Simulation summary

Crystal; Space group; Case; Functional; Remark; Result; experimental value
La3Y2Ir2; C2/m, #12; -; DFT (r2SCAN); -; density of states at the Fermi level 0.83 per eV per atom; -
VWO4; Pna21, #33; -; r2SCAN+U; -; "C11 374 GPa; C12 167 GPa; C13 202 GPa; C22 348 GPa; C23 166 GPa; C33 317 GPa"; -
La2Pd3AgSn4; P-4m2, #115; -; DFT (r2SCAN); -; Fermi-level DOS including spin-orbit effects 0.44 per eV per atom; -
InSbS4; P2/m, #10; Mössbauer signal from 121Sb nuclei; r2SCAN+rVV10; -; "Sb isomer shift relative to InSb 2.64 mm/s; eQV_zz(Sb) 2.82 mm/s; EFG tensor eigenvalue V_zz for Sb -6.42 ×10²¹ V/m²; asymmetry parameter of the electric field gradient at Sb 0.15"; -
Al4SnTe7; Pmn21, #31; -; r2SCAN+rVV10; -; "electron DOS mass m_de 2.8 mₑ; effective density of states in the conduction band at 300 K 1.2e+20 cm^-3; energy distance from the lowest conduction band to the next 0.00 eV; effective hole mass 1.5 mₑ; valence band DOS mass 2.8 mₑ; valence-band effective DOS at 300 K 1.1e+20 cm^-3"; -
La2Pd3AgSi4; P-4m2, #115; -; DFT (r2SCAN); -; "Drude plasma energy ħΩ_p 4.78 eV; v_F,rms 6.59 ×10⁵ m/s; interconnect figure of merit ρλ 14.4 ×10⁻¹⁶ Ω m²; ω_p,min 3.69 eV; largest intraband plasma frequency 5.23 eV; ρ × λ (best axis) 12.0 ×10⁻¹⁶ Ω m²"; -
CaMnTeO6; P-31c, #163; -; r2SCAN+U shifted to the HSE06 gap; -; "energy at which direct absorption first reaches 1 per micrometre 4.36 eV; calculated energy difference ΔE (absorption onset minus band gap) 0.05 eV; energy at which direct absorption first reaches 10 per micrometre 4.52 eV; optical absorption coefficient for vertical transitions at a wavelength of 589 nm 0.00 per μm; ideal solar conversion efficiency of a 0.5 micron thick PV cell without phonon-assisted absorption 0.0 %"; -
Rb2Li2CeO4; C2/m, #12; -; DFT (r2SCAN); -; "dE_g/dP 23.9 meV/GPa; calculated bandgap volume deformation potential α_V -1.39 eV; calculated hydrostatic deformation potential of the lowest direct gap (dE/d ln V) -1.47 eV; inverse volume compressibility 58.4 GPa"; -
Rh6Ga5Ge; Cmmm, #65; -; DFT (r2SCAN); -; "reflectance at a wavelength of 450 nm 49 %; reflectance at a wavelength of 550 nm 49 %; reflectance at a wavelength of 633 nm 48 %; reflectance at a wavelength of 650 nm 48 %"; -
Ba5Pu2O12; P-1, #2; -; r2SCAN+U; -; "Bader volume averaged over Ba sites 25.9 Å3; Bader volume averaged over Pu sites 13.0 Å3; Bader volume averaged over O sites 16.6 Å3"; -
CaNpO2Br; P21/m, #11; -; hybrid DFT (HSE06); -; calculated minimum direct energy gap 1.68 eV; -
CsUCl4; C2/c, #15; -; hybrid DFT (HSE06); -; calculated minimum direct energy gap 0.87 eV; -
CaAgAu4In2; R-3m, #166; -; DFT (r2SCAN); -; ρλ product along the least favorable axis 15.7 ×10⁻¹⁶ Ω m²; -
FrNaPo; P4/nmm, #129; -; r2SCAN+rVV10 shifted to the HSE06 gap; -; "RI at 589 nm (polarization ⊥ c) 2.53; refractive index for 589 nm light polarised parallel to the c-axis 2.64"; -
SrIn2Ge2; P-3m1, #164; -; DFT (r2SCAN); -; "Drude plasma energy ħΩ_p 1.51 eV; v_F,rms 5.49 ×10⁵ m/s; interconnect figure of merit ρλ 132 ×10⁻¹⁶ Ω m²; ω_p,min 1.08 eV; largest intraband plasma frequency 1.68 eV; ρ × λ (best axis) 115 ×10⁻¹⁶ Ω m²"; -
CaRh2Sn4; Pnma, #62; -; DFT (r2SCAN); -; "Rh 4d orbital occupancy per atom 8.5; rhodium 4d band centre (filled states only, Fermi level at zero) -2.57 eV; Sn 5s orbital occupancy per atom 1.5; tin 5s band centre (filled states only, Fermi level at zero) -7.56 eV; Sn 5p orbital occupancy per atom 2.7; tin 5p band centre (filled states only, Fermi level at zero) -3.23 eV"; -
Cr5Mn; C2/m, #12; -; DFT (r2SCAN); -; "EFG tensor eigenvalue V_zz for Mn 0.56 ×10²¹ V/m²; asymmetry parameter of the electric field gradient at Mn 0.40; absolute value of eQV_zz/h at the manganese nucleus 4.45 MHz; max. NQR freq. (Mn) 1.30 MHz"; -
Y2AlB2; Cmmm, #65; -; DFT (r2SCAN); -; "real dielectric function ε_1(633 nm) 7.1; imaginary part of the dielectric constant at a wavelength of 633 nm 14"; -
C22H38Cl2O8P2Pt; P-1, #2; -; r2SCAN+rVV10; -; "Pt 5d orbital occupancy per atom 8.8; centre of gravity of the occupied Pt 5d states with respect to the top of the valence band -1.97 eV; H 1s orbital occupancy per atom 0.7; centre of gravity of the occupied H 1s states with respect to the top of the valence band -4.93 eV; C 2p orbital occupancy per atom 2.8; centre of gravity of the occupied C 2p states with respect to the top of the valence band -5.03 eV"; -
Mg3Pd4Au; Pmmm; -; DFT (r2SCAN); metallic, and in good metals electrons carry most of the heat; "bulk/shear modulus ratio 2.52; longitudinal wave velocity 4.51 km s⁻¹; v_t 2.30 km s⁻¹; v_m 2.58 km s⁻¹; T_D 306 K; κ_min 0.81 W m-1 K-1"; -
Sr3O2I2; C2/m, #12; -; r2SCAN+rVV10; -; "O 2p orbital occupancy per atom 5.4; centre of gravity of the occupied O 2p states with respect to the top of the valence band -0.70 eV; I 5p orbital occupancy per atom 5.7; centre of gravity of the occupied I 5p states with respect to the top of the valence band -2.17 eV"; -
EuIrIn4; Cmcm, #63; -; DFT (r2SCAN); -; "Eu 5d projected DOS at the Fermi level (states/eV per Eu atom) 0.42; Eu 4f projected DOS at the Fermi level (states/eV per Eu atom) 0.75; Ir 5d projected DOS at the Fermi level (states/eV per Ir atom) 0.42; In 5s projected DOS at the Fermi level (states/eV per In atom) 0.045; In 5p projected DOS at the Fermi level (states/eV per In atom) 0.28"; -
KIrBeH6; P312, #149; -; DFT (r2SCAN); -; "calculated minimum direct energy gap 3.23 eV; calculated band gap with SOC 2.57 eV"; -
ordered CdSe0.5S0.5; P3m1, #156; -; r2SCAN+rVV10 shifted to the HSE06 gap; -; "refractive index in the long-wavelength limit 2.38; electronic contribution to the dielectric constant 5.66; refractive index n (λ = 589 nm) 2.60; zero-frequency electronic birefringence Δn(0) 0.010; optical birefringence at 589 nm 0.100; energy at which direct absorption first reaches 1 per micrometre 1.78 eV"; CdSe0.5S0.5 (alloy, P63mc): refractive index = 2.35 (film, transmission)